DFT results

Compound & Symmetry & Functional & Remark & Result & experiment \\
\hline
NiAsO3 & P1 & r2SCAN+U with independent particles and r2SCAN+U's gap, at 589 nm & - & refractive-index anisotropy Δn at 589 nm (when below the direct energy gap) 0.084; refractive index at 589 nm (for photon energies below the direct gap) 2.12 & - \\
Th₃BaAs₄ & R3̄m, #166 & r2SCAN+rVV10 & - & enthalpy of formation -1.59 eV atom⁻¹ & - \\
Cd₃SeS₂ & Fdd2, #43 & r2SCAN+rVV10 & - & enthalpy of formation -0.76 eV atom⁻¹ & - \\
HgCu₂GeTe₂Se₂ & C2, #5 & Boltzmann equation in r2SCAN & without scattering by electrons & directionally averaged lattice thermal conductivity κ_L at 300 K from the r2SCAN phonon BTE 1.88 W/mK; minimum over directions of the lattice thermal conductivity κ_l at 300 K from r2SCAN Boltzmann transport 1.63 W/mK; lattice thermal conductivity anisotropy ratio κ_max/κ_min at 300 K (BTE, r2SCAN) 1.24 & - \\
Pd₃Ta₂Se₈ & Pbam, #55 & AMSET without the carriers' screening of phonons (r2SCAN's bands fitted to HSE06's, with spin-orbit coupling) & - & n-type carrier mobility at 600 K computed with AMSET 59 cm2/V·s; maximum n-type power factor at 600 K (AMSET) 35.6 μW/(cm K²); AMSET-predicted Seebeck coefficient α at 600 K for 10¹⁹ cm⁻³ electron doping -441 μV K⁻¹; peak n-type ZT at 600 K with an assumed lattice thermal conductivity 1.29; AMSET-calculated n-type mobility at 600 K along the axis with the second-highest mobility 75 cm2/V·s; 1/τ_POP (electrons, pure crystal, 600 K) 41.2 per ps & - \\
CaGaO(BO3) & Ccc2 & hybrid DFT (HSE06) & - & computed E_g^dir 5.90 eV; computed band gap with SOC 5.83 eV & - \\
(103̄) NiAg₂F₆ surface & P2₁/c, #14 & DFT (r2SCAN) & - & specific surface energy 0.39 J m⁻² & - \\
Ba3MnSb2O9 & C2/c & r2SCAN+U & - & cell volume per atom 14.8 A^3/atom & - \\
Ta₂AlO₆ & P4₂/mnm, #136 & HSE06, on the structure from r2SCAN & - & optical dielectric constant 5.90 & - \\
Hf₃BN₂ & Immm, #71 & DFT (r2SCAN) & - & enthalpy of formation -1.59 eV atom⁻¹ & - \\
Pd4Au3Ga & P4/mmm & r2SCAN+rVV10 & - & enthalpy of formation -0.29 eV atom⁻¹ & - \\
SrSm2O4 & Fd-3m & hybrid DFT (HSE06) & 4f levels left out & computed band gap E_g 5.05 eV & - \\
ordered InSb₀.₂₅As₀.₇₅ & P4̄3m, #215 & r2SCAN+rVV10 & - & spectral width of the hyperbolic region 0.00 eV; metric chroma (C*) 3; lightness in CIE L*a*b* colour space 68; a* (+ red, − green) 1; yellowness (b*) 2; solar absorptivity of a planar surface 63 % & - \\
Al₂CoMn & I4/mmm, #139 & DFT (r2SCAN) & - & bulk modulus B_0 140 GPa & - \\
Sr₆ScAlB₆O₁₈ & R3̄, #148 & Boltzmann equation in r2SCAN & - & ratio of coherence conductivity κ_c to total lattice thermal conductivity κ_L at 300 K (BTE with the r2SCAN functional) 14.01 %; lattice thermal conductivity anisotropy ratio κ_max/κ_min at 300 K (BTE, r2SCAN) 1.32; minimum over directions of the lattice thermal conductivity κ_l at 300 K from r2SCAN Boltzmann transport 2.63 W/mK; mean relative phonon linewidth at 300 K (BTE, r2SCAN) 1.99 %; Tr(κ_L)/3 (r2SCAN, T = 300 K) 2.91 W/mK & - \\
AgC3N4H2 & Pna21 & DFT (r2SCAN) & - & magnetic moment per atom 0.00 Bohr magnetons per atom & - \\
AuNa₂As & Cmcm, #63 & phonons at Γ and the response to a field (r2SCAN) & - & static relative permittivity supplied to AMSET 20.9; effective POP energy 20 meV & - \\
wolframite-type WMgO₄ & - & r2SCANh & - & computed band gap E_g 4.70 eV & band gap 4.95 eV (77 K, excitation threshold of thermally stimulated luminescence) \\
Y₅Ge₃ & P6₃/mcm, #193 & r2SCAN, from the optical spectrum & - & Drude plasma frequency 1.69 eV & - \\
Ga₃K & I4̄m2, #119 & r2SCAN+rVV10 with independent particles and HSE06's gap, where absorption reaches 1 per μm & by direct transitions alone, 0.11 eV above the indirect gap & photon energy at which the absorption coefficient reaches 1 μm⁻¹ 0.66 eV & - \\
ordered Bi₂Se₁.₅S₁.₅ & Pmc2₁, #26 & HSE06, with r2SCAN's spin-orbit correction & - & computed band gap energy E_g of the photodiode material 1.15 eV & - \\
(011̄2) Sb₂AsTe surface & R3̄m, #166 & r2SCAN+rVV10 & - & specific surface energy 0.30 J m⁻² & - \\
MgSiAsP & I2₁2₁2₁, #24 & hybrid DFT (HSE06) & - & enthalpy of formation -0.44 eV atom⁻¹ & - \\
MgPd2 & Pnma & DFT (r2SCAN) & - & minimum over directions of the phonon-limited resistivity ρ at 300 K (r2SCAN, with SOC correction if any) 4.15 μΩ-cm & - \\